Computed values

When a neutral vacant S site (Va_S) (site 1 of 2) in Zn4S3Te in P-4m2 (supercell of 32 atoms) is calculated with PBEsol, the mean outward NN displacement Δr around the defect is -0.269 angstrom and the maximum change in position of a host atom is 1.159 angstrom.
We ran PBEsol on Pt on the Nb site (Pt_Nb) in double perovskite strontium aluminum niobate (1 in every 4 substituted) and found that its substitution energy E_sub is 9.3 eV.
We ran r2SCAN on BiScK2Te4 in P2/m and found that its unit cell dimension a is 7.750 angstrom, its length of lattice vector b is 4.431 angstrom and its unit-cell parameter c is 8.541 angstrom.
When Zn on the Al site (Zn_Al) (site 2 of 4) in Al8NbHf3 in Cm (1 in every 24 substituted) is calculated with r²SCAN+SOC, the DOS near E_F (about ±0.4 eV) is 0.347 states/eV per atom.
We ran WC on cubic boron phosphide and found that its atomic volume is 12 Å³ per atom. In the lab, it shows a volume of 11.68 Å³/atom (diffraction).
We ran HSE06 on a (1 0 0)-oriented CrMn2GeN surface in I4/mcm (thickness t = 5.2 Å) and found that its DOS near E_F (about ±0.2 eV) is 0.269 states/eV per atom, its spin polarization near the Fermi level is -33.34 % and its maximum local spin moment is 3.480 Bohr magnetons.
We ran HSE06 on the (11-20) surface of RuCo2PtAl4 in R-3m (4.1 Å film) and found that its calculated band gap E_g is 0.0 eV.
We ran HLE17 on the (001) surface of BaAg2GeS4 in I222 (11.9 Å film) and found that its valence band maximum below the vacuum level is 6.5 eV.
When SnVWMoS8 in Cm is calculated with LDA, the magnetic moment per atom is 0.1 μB/atom.
We ran PBEsol+D3(BJ) on a (10-11)-oriented Zn3Mg4 surface in P6_3/m (thickness t = 7.7 Å) and found that its work function φ is 3.5 eV.
When Cu4CoSnSiS7 in P1 is calculated with r2SCAN (remark: not the ground state), the atomic volume is 19 Å³ per atom.
When Sc10BC in C2/m is calculated with PBEsol, the calculated density is 3.095 g/cm3, the mean nearest-neighbour distance is 2.728 angstrom, the unit cell dimension a is 26.91 angstrom, the length of lattice vector b is 3.238 angstrom, the unit-cell parameter c is 5.829 angstrom and the conventional unit cell angle β is 93.61 °.